Sc5InN6 (P2/m) was studied in PET-MAD-S 1.6 (machine-learned potential) (remark: without LO-TO splitting), where its top zone-centre optical mode equals 655 cm^-1.
In2Al5As4P3 (R3m) was studied in PET-OMat-S (machine-learned potential), where its volume equals 24 Å^3/atom.
Br3 Cl1 Ge4 O4 Zn2 (P1, triclinic) was studied in r2SCAN+rVV10, where its lattice parameter a equals 6.094 Å, its b lattice parameter equals 6.726 Å, its c-axis lattice parameter equals 6.992 Å, its mass per unit volume equals 4.897 g/cm^3, its mean nearest-neighbor separation equals 2.145 Å and its distance from chlorine to the closest atom in its first coordination shell equals 2.438 Å.
Within PET-OMat-S (machine-learned potential), Co2 Ir1 Ni2 (C2/m, monoclinic) is found to have a G_VRH of 101.2 GPa, a Young's modulus (Voigt–Reuss–Hill average) of 256.6 GPa, a ν_VRH of 0.268, a polycrystalline longitudinal sound velocity of 5.127 km s⁻¹, a shear sound speed (polycrystalline) of 2.886 km s⁻¹ and a Debye temperature from elastic constants of 421.2 K.
Within DFT (PBEsol), FeSi-type CrGe is found to have an electronic density of states near the Fermi level (within about 0.2 eV) of 0.977 states/eV per atom, a spin polarization near the Fermi level of 28.11 % and a largest local magnetic moment (spin contribution) of 0.741 μ_B.
C1 N4 Ta3 V2 (P3m1, trigonal) was studied in HSE06 hybrid DFT, where its electronic density of states near the Fermi level (within about 0.2 eV) equals 0.219 states/eV per atom.
Within DFT (PBEsol), ordered Sc2S0.5Se2.5 (C2/m, monoclinic) (+0.8% uniaxial strain along [100]) is found to have a volume of 23 Å^3/atom.
B1 I3 (P63/m, hexagonal) (at 6 GPa) was studied in PET-OMat-S+D3(BJ) (machine-learned potential), where its volume equals 28 Å^3/atom. As measured, B1 I3 (P63/m) at ambient pressure has a volume of 38.48 Å³/atom (diffraction).
Ag1 B1 C4 N3 P1 (R3m, rhombohedral) (+2.4% uniaxial strain along [11-20], other dimensions held) was studied in r2SCAN+D3(BJ) (remark: doubtful), where its direction-averaged hole mass mh (harmonic mean) equals 2.386 mₑ.
Within PET-OMAD-S (machine-learned potential), C5 Nb2 W1 Zr2 (R-3m, rhombohedral) is found to have a bulk modulus of 266 GPa.
Ge1 O4 Zn2 (R-3, rhombohedral) (-2% uniaxial strain along [0001]) was studied in rigid-ion Morse (force field), where its lowest zone-center optical phonon frequency (negative if imaginary) equals 72.44 cm^-1.
Fe1 Hf2 Ni1 O6 (R3, rhombohedral) was studied in PBEsol+DMFT, where its highest long-lived on-site d-electron moment in the paramagnetic (PM) phase equals 3.848 μ_B and its largest instantaneous d-shell moment m_inst equals 3.869 μ_B.